crystal  symmetry  system  functional  remark  result  observed
TiNbO3N  P21  -  DD-RSH-CAM with spin-orbit coupling  -  calculated VBM–CBM gap 3.56 eV  -
Li2Ga  Cmcm  -  r2SCAN  -  atomic volume 15.4 A^3/atom  volume = 15.83 Å³/atom (diffraction)
tetragonal LiAgInAlSe4  #82  -  HSE06+D3  -  calculated minimum direct band gap 2.50 eV; mass density 4.92 g/cm^3; signed distance to the hull of all other phases (positive above) -3 meV atom⁻¹  -
trigonal AlSiCN  #156  (10-13) surface  r²SCAN+rVV10  may be polar  γ_surf 3.27 J/m²  -
FeNiBe2  P4/mmm  (201) surface  r2SCAN  -  E_vac − EF 4.31 eV  -
cubic Sn3S4  #221  -  r²SCAN+rVV10  -  ΔHf -0.30 eV per atom  -
orthorhombic Al2SiSeS4  #44  -  r2SCAN  -  atomic volume 22.8 A^3/atom  -
trigonal Ta2NiS6  #164  (0001) surface  r²SCAN+rVV10  -  E_vac − EF 6.04 eV  -
monoclinic CoNi4Zn2Si8  #12  spin-orbit: if heavy  isotropic Eliashberg theory in r²SCAN  -  Tc (iso. Eliashberg, r2SCAN, incl. any SOC correction) 0.5 K  -
Cs2Nd2(SeO3)(TeO3)I4  P1  -  HSE06  4f moments left out  magnetization M 0.00 Bohr magnetons per atom  -
monoclinic Bi4TaV3O16  #5  -  r²SCAN+U  -  mass density 7.60 g/cm^3; signed distance to the hull of all other phases (positive above) 20 meV atom⁻¹  -
orthorhombic Nb2ON2F  #65  -  PBEsol  -  mass density 5.86 g/cm^3; signed distance to the hull of all other phases (positive above) 38 meV atom⁻¹; electronic density of states at the Fermi level N(EF) 0.17 per eV per atom  -
Nb2MoSe  P4/nmm  spin-orbit: if heavy  r2SCAN  -  Allen-Dynes logarithmic average frequency ωln (r2SCAN, any SOC correction included) 17.2 meV; intrinsic London penetration depth from r²SCAN, with any correction for spin-orbit coupling 73 nm; intrinsic coherence length ξ0 (r²SCAN, SOC-corrected where applicable) 28 nm; superconducting gap variation across the Fermi surface (r2SCAN, SOC-corrected where applicable) 54 %; electron–phonon coupling constant times mean square phonon energy (r2SCAN, including any spin–orbit correction) 337 meV²  -
rhombohedral CuNbO3  #161  -  r2SCAN  -  calculated minimum direct band gap 0.81 eV  CuNbO3 (C2/m): smallest direct gap = 2.09 eV (powder, diffuse reflectance)
Ba4P2O  Cmce  -  r2SCAN  -  magnetization M 0.00 Bohr magnetons per atom  -
3R-silver ferrite  -  temperature: 300  r²SCAN+U  without scattering by spins  lattice thermal conductivity along the most conductive direction at 300 K (BTE, r2SCAN+U) 27.09 W/m-K; r2SCAN+U BTE mean phonon thermal conductivity at 300 K neglecting phonon-isotope scattering 20.78 W/m-K; a-axis lattice thermal conductivity κ_lat at 300 K (r2SCAN+U, phonon BTE) 17.34 W/m-K; lattice contribution to the thermal conductivity along b at 300 K (Peierls–Boltzmann equation, r2SCAN with a Hubbard U correction) 17.34 W/m-K; c-axis lattice thermal conductivity at 300 K from the Boltzmann transport equation with r2SCAN+U 27.09 W/m-K  -
cubic bismuth antimonide  #225  -  r²SCAN+rVV10  -  mass density 8.70 g/cm^3; signed distance to the hull of all other phases (positive above) 53 meV atom⁻¹; cohesive energy of the solid 2.63 eV per atom; electronic density of states at the Fermi level N(EF) 0.30 per eV per atom  BiSb (R-3m): density = 8.392 g/cm³ (284.15 K, specific gravity of Bi-Sb alloy)
Ta3Nb2C4N  C2/m  -  r2SCAN  -  shear modulus μ 206 GPa; Young's modulus 509 GPa  -
rhombohedral As2Te2Se  #166  -  rev-vdW-DF2  -  ΔHf -0.06 eV per atom  -
CuGa2AsSe2  I-4m2  -  r2SCAN  -  atomic volume 22.1 A^3/atom  -
MgB2O4  I-4  -  HSE06  -  calculated minimum direct band gap 8.87 eV  -
OF2  Aea2  -  BSE on r²SCAN  -  X-ray linear dichroism (XLD) at the oxygen K edge 18.19 Mb; energy of the first O K-edge peak below the conduction band minimum (BSE) 8.6 eV  -
InP2N4  P-62m  temperature: 300  r2SCAN  -  κL,c(300 K) from DFT (r2SCAN) + phonon BTE 13.94 W/m-K  -
monoclinic Be2Si2AsP3  #5  -  r2SCAN  -  lattice thermal conductivity along the most conductive direction at 300 K (BTE, r2SCAN) 85.85 W/m-K  -
hexagonal Ti2SiN  #194  spin-orbit: if heavy  r2SCAN  -  ρph(300 K) along the best-conducting direction (r2SCAN, SOC-corrected where applicable) 9.59 μΩ-cm; ratio of worst-direction to best-direction resistivity in r2SCAN, after any SOC correction 4.52; ρph(77 K) from Ziman's formula (r2SCAN, with any SOC correction) 1.14 μΩ-cm; d ln ρe-ph/dT at T = 300 K (r2SCAN, SOC-corrected where applicable) 0.434 % per K; τ_Drude(300 K) 15.5 fs; r2SCAN plasma frequency 4.94 eV  -
Ba2PbTiO6  Amm2  (120) surface  r2SCAN  -  γ_surf 1.10 J/m²  -
monoclinic Nb5TcNi2B6  #8  (201) surface, no spin  r2SCAN  -  γ_surf 3.33 J/m²  -
WC-type chromium monocarbide  -  (11-21) surface, no spin  r2SCAN  -  E_vac − EF 3.54 eV  -
Sc3RuC4  C2/m  -  r2SCAN  -  ΔHf -0.59 eV per atom  -
LiSrAsO4  P31c  -  r2SCAN  without LO-TO splitting  top zone-centre optical mode 909 cm-1  -
rhombohedral ScZr4C3ON  #160  -  r2SCAN  -  atomic volume 12.6 A^3/atom  -
DyTa4Hg5  Cmmm  -  r2SCAN  -  mass density 15.27 g/cm^3; signed distance to the hull of all other phases (positive above) 281 meV atom⁻¹; electronic density of states at the Fermi level N(EF) 0.69 per eV per atom  -